Computed values

ordered HgS₀.₂Se₀.₈ (R3m), [0001] axis strained by +2%, remaining dimensions unchanged; Stillinger-Weber (force field); total energy per atom referenced to zero strain 2.916 meV atom⁻¹; uniaxial stress (tension positive) 1.685 GPa
ordered Zr₀.₂₅Ti₀.₇₅Si₀.₅Ge₀.₅ (Pmm2); DFT (PBE); formation enthalpy -0.48 eV atom⁻¹
TaNi₃Cu₃Ga (Pmmm), [100] axis strained by -2.4%, remaining dimensions unchanged; DFT (PBE); mean density of states in a window of roughly ±0.2 eV centred on EF 1.020 states/eV per atom; total energy per atom referenced to zero strain 5.205 meV atom⁻¹; uniaxial stress (tension positive) -5.504 GPa
half-Heusler TiCoSb (F-43m), -2% (111) biaxial strain; revPBE; total energy per atom referenced to zero strain 10.63 meV atom⁻¹
ErTlSeTe (R3m); DFT (PBE); V/N 32.1 Å³ per atom
cubic WO₃; AM05; V/N 13.8 Å³ per atom [experiment: WO3 (P21/c): volume = 13.22 Å³/atom (diffraction)]
ordered InGa₀.₅Al₀.₅O₃ (P-6m2), +1.6% uniaxial deformation along [0001]; HSE06@PBE; computed bandgap 3.39 eV
Ti₃AlN₄ (Pm-3m), constrained to the Sc₃AlN₄ lattice; SevenNet-l3i5 (machine-learned potential); G_Hill 90.65 GPa; aggregate Young's modulus Y (VRH) 226.9 GPa; c11 227.4 GPa; c12 114.4 GPa; c44 124.4 GPa
CuHg₃ (I4/mmm); MACE-MPA-0 (machine-learned potential); E − E(Pm-3m) -4.57 meV atom⁻¹
CaHI, sheet; r2SCAN+D3(BJ)-ATM+SOC (remark: doubtful); harmonic mean of the directional hole effective masses 0.978 m_0
Sn₅Si₇ (P3m1), -0.8% (10-10) biaxial strain; DFT (PBE); V/N 26.3 Å³ per atom
Mg2ZrSiO6 (R3); DFT (PBE); ρ 4.282 g/cm^3; nearest-neighbor distance averaged over all atoms 1.895 Å; unit cell dimension a 5.113 Å; c-axis lattice parameter 13.56 Å; mean distance between the zirconium site and the 6 closest atoms 2.125 Å